Within r²SCAN+rVV10, SnHgAg2Te2Se2 (space group C2) is found to have a shear modulus of elasticity of 12 GPa and a Young modulus of 33 GPa.
Within r²SCAN+rVV10, perovskite BiSrO3 is found to have a shear modulus of elasticity of 56 GPa and a Young modulus of 146 GPa.
Within r²SCAN+U, Mn2V3O8 (space group P31c) is found to have a shear modulus of elasticity of 48 GPa and a Young modulus of 129 GPa.
VSe (space group P63/mmc) was studied in r2SCAN meta-GGA, where its shear modulus of elasticity equals 52 GPa and its Young modulus equals 128 GPa.
Experiment gives Ho2O3 (Ia-3) a shear modulus of 65.5 GPa (extrapolated to zero porosity, at room temperature, by sonic resonance, on a polycrystal) and a Young's modulus of 172 GPa (ceramic, 298 K, extrapolated to zero porosity). Within r2SCAN meta-GGA, Ho2O3 (space group C2/m) is found to have a shear modulus of elasticity of 74 GPa and a Young modulus of 193 GPa.
Within r2SCAN meta-GGA, fluorite-type NiSi2 is found to have a shear modulus of elasticity of 58.2 GPa and a Young modulus of 156 GPa.
Within r2SCAN meta-GGA, CdCa3O4 (space group Pmmn) is found to have a shear modulus of elasticity of 33 GPa and a Young modulus of 88 GPa.
Within r2SCAN meta-GGA, Cu2MnSn (space group Fm-3m) is found to have a shear modulus of elasticity of 30 GPa and a Young modulus of 83 GPa.